DFT results

niobium(II) oxide, (110)-cut slab, thickness ~8 Å, W replacing the outermost Nb atoms by GGA-PBEsol -> density of electronic states g(E) within roughly 0.2 eV on either side of the Fermi level 0.494 states/eV per atom
A15 AuZr3, neutral Au-on-Zr antisite (Au_Zr), 32-site supercell by GGA-PBEsol (remark: doubtful: the average over energy may be far from the value at the Fermi level itself, and can even change the other way) -> density of electronic states g(E) within roughly 0.4 eV on either side of the Fermi level 0.953 states/eV per atom
ordered YAl2.5In0.5 (space group I4/mmm, tetragonal) by GGA-PBE -> polycrystalline longitudinal sound velocity 5.758 km s⁻¹, polycrystalline transverse sound velocity 3.569 km s⁻¹, θD from elastic constants 429.6 K
lithium iron arsenide (space group P4/nmm, tetragonal) by GGA-PBEsol -> density of electronic states g(E) within roughly 0.4 eV on either side of the Fermi level 0.634 states/eV per atom, spin polarisation in the vicinity of the Fermi level -27.11 %, largest single-site spin moment (m_max) 0.337 Bohr magnetons
lanthanum scandium oxide (space group R-3c, rhombohedral) by PBE0 -> calculated energy gap 6.59 eV [measured: LaScO3 (Pnma): band gap = 6.0 eV (onset of optical conductivity)]
ordered Hf0.5Ti0.5O2 (010) surface (space group Pc, monoclinic), 5.3-Å-thick slab by GGA-PBEsol -> mean NN distance 1.872 Å, extent of the slab's atomic coordinates along the surface normal 4.372 Å, shortest interatomic distance d_min 1.811 Å
ilmenite-type cadmium metastannate by GGA-PBEsol -> C44 28.81 GPa, ν_VRH 0.352, polycrystalline longitudinal sound velocity 5.240 km s⁻¹, polycrystalline transverse sound velocity 2.503 km s⁻¹, θD from elastic constants 352.7 K [measured: CdSnO3 (perovskite structure, Pnma): longitudinal speed of sound = 6.33 km/s (polycrystal), transverse speed of sound = 3.38 km/s (polycrystal)]
SnSi5Ge3C3 (space group Pm, monoclinic) by PET-MAD-S 1.6 (machine-learned potential) -> Voigt–Reuss–Hill shear modulus 62.77 GPa, E_VRH 156.9 GPa, highest Gamma-point phonon wavenumber of the calculated cell 789.4 cm-1
WGeSi (space group I4mm, tetragonal), neutral Ge monovacancy (V_Ge), 27-atom simulation cell, with respect to the elemental phases by MACE-MPA-0 (machine-learned potential) -> defect formation energy 1.41 eV
ordered Ge0.25Si0.75O2 (space group P-4, tetragonal), Sb dopant on a Si site (Sb_Si) (site 2 of 2), 1 of 6 replaced by GGA-PBE -> total spin magnetic moment of the cell 1 Bohr magnetons, largest single-site spin moment (m_max) 0.124 Bohr magnetons
Fe2CaPAs (space group I4mm, tetragonal), neutral As monovacancy (V_As), 25-site supercell by GGA-PBE (remark: doubtful) -> mean outward relaxation of the nearest neighbours around the defect -0.151 Å, maximum host-atom displacement 0.165 Å
GaInSeTe (space group R3m, rhombohedral), nanosheet, 2 ML by rev-vdW-DF2 (remark: doubtful: the cell isn't fully relaxed) -> ionization potential (IP) 4.33 eV